We ran PBE+D3(BJ) on a freestanding sheet of rhombohedral bismuth selenide (2L) and found that its conduction band minimum below the vacuum level is 5.06 eV.
Experimentally, TiO2 (P42/mnm) has an ionisation energy of 7.57 eV (single crystal, (001) face, UPS work function plus XPS valence-band edge). When the (001) surface of TiO2-II (Pbcn) (4.9 Å film) is calculated with HSE06 hybrid DFT, the E_vac − E_VBM is 8.01 eV.
When a freestanding sheet of WO₂ (tungsten dioxide) (P6₃/mmc) (1L nanosheet) is calculated with rev-vdW-DF2, the calculated energy band gap is 1.43 eV.
When the hafnium titanium tin oxide HfTi₂SnO₈ (P3m1) is calculated with GGA-PBE, the E_form is -2.63 eV/atom.
When the (0 0 1) surface plane of rutile-type zirconia (film 8.1 angstroms in thickness) is calculated with GGA-PBEsol, the E_vac − E_VBM is 5.18 eV.
We ran RPBE on the (001) surface of Pt (Fm-3m) (5.9 Å film) and found that its DOS within ~0.2 eV of EF is 1.769 states/eV per atom.
We ran rev-vdW-DF2 on neutral antisite selenium on the tungsten sublattice in WMoSe₂S₂ (P6̄m2) (24-site supercell, all Δμ = 0 relative to the elemental phases) and found that its defect formation energy is 5.61 eV.
We ran PBE+D3(BJ) on Ti₂Sn₂S₇Se (Cm) and found that its DOS within ~0.4 eV of EF is 0.229 states/eV per atom.
When the (1 0 0) surface plane of gallium aluminum arsenide Ga₂AlAs₃ (Imm2) (film 10.1 angstroms in thickness) is calculated with rSCAN, the conduction band minimum below the vacuum level is 4.35 eV.
We ran WC on the (101̄0) surface plane of YNiAl intermetallic (P6̄2m) (film 6.0 angstroms in thickness) and found that its work function φ is 2.44 eV.
When a (100) film of HfWNi4 (about 8 Å thick ({001} on the underlying tetragonal axes), with Fe for the outermost Ni) is calculated with DFT-LDA, the calculated energy band gap is 0.00 eV.
When the (1 1 0) surface plane of Mn₂NiAu intermetallic (P4/mmm) (film 8.3 angstroms in thickness) is calculated with GGA-PBEsol (remark: doubtful), the DOS spin polarization near EF is -40.10 %.
When a (100) film of Ta2Ga3 (about 10 Å thick ({310} on the underlying cubic axes), with Al for the outermost Ga) is calculated with GGA-PBE, the DOS within ~0.2 eV of EF is 0.564 states/eV per atom.
When the (112̄0) surface plane of tantalum niobium carbide TaNbC (P3m1) (film 7.8 angstroms in thickness) is calculated with r2SCAN meta-GGA, the mean nearest-neighbor separation is 2.119 Å, the film thickness (nucleus to nucleus) is 6.132 Å and the shortest interatomic contact is 2.084 Å.
We ran r2SCAN meta-GGA on In₆PAs₅ (P3m1) and found that its lattice constant a is 4.296 Å and its lattice parameter c is 21.04 Å.
When the (112̄0) surface plane of gallium aluminum arsenide GaAlAs₂ (R3m) (film 10.0 angstroms in thickness) is calculated with r2SCAN meta-GGA, the calculated smallest valence-to-conduction band gap at the same k-point is 1.567 eV.